monoclinic Au7Ag2In2 (space group C2/m, #12) by DFT (r2SCAN) → cell volume per atom 19 Å³/atom
rhombohedral Sn2As2Se (space group R-3m, #166) by r²SCAN+D3(BJ) → cell volume per atom 23 Å³/atom
HfS2Br2 (space group C2/m), +3% biaxial strain in the (001) plane by rev-vdW-DF2 → cell volume per atom 27 Å³/atom
trigonal Y2Pt4PbGa (space group P-3m1, #164) by SevenNet-l3i5 (machine-learned potential) → cell volume per atom 20 Å³/atom
monoclinic V9Nb2 (space group C2/m, #12) by PET-MAD-S 1.6 (machine-learned potential) → cell volume per atom 14 Å³/atom
La2Pd2ZnCd (space group P-3m1) by r²SCAN+rVV10 → cell volume per atom 23 Å³/atom
rhombohedral Nb7Ni (space group R-3m, #166), uniaxial strain ε = -0.5% along [11-20] by hybrid DFT (HSE06) → cell volume per atom 17 Å³/atom
CsCl-type PbSe, P = 4 GPa by SCAN → cell volume per atom 25 Å³/atom [experiment: PbSe (Fm-3m) at ambient pressure: volume 28.45 Å³/atom (120 K, diffraction)]
Mg4SSe2Te (space group Ama2) by DFT (LDA) → cell volume per atom 27 Å³/atom
CuSb2PtO6 (space group R3) by DFT (PBEsol) → cell volume per atom 13 Å³/atom
orthorhombic TiNb3C4 (space group Pmm2, #25) by hybrid DFT (HSE06) → cell volume per atom 12 Å³/atom
monoclinic ordered MgZr0.5Ti0.5N2 (space group P2/m, #10) by DFT (PBEsol) → cell volume per atom 11 Å³/atom
SbAs3Te6 (space group P21/m) by DFT (PBEsol) → cell volume per atom 30 Å³/atom
Pd8Sn3 (space group C2/m), +4.5% uniaxial strain along [100] by PET-OMAD-S (machine-learned potential) → cell volume per atom 16 Å³/atom
monoclinic Hf2Se3 (space group C2/m, #12) by HSE12 → cell volume per atom 22 Å³/atom
GaIn3AlN5 (space group Imm2) by hybrid DFT (HSE06) → cell volume per atom 13 Å³/atom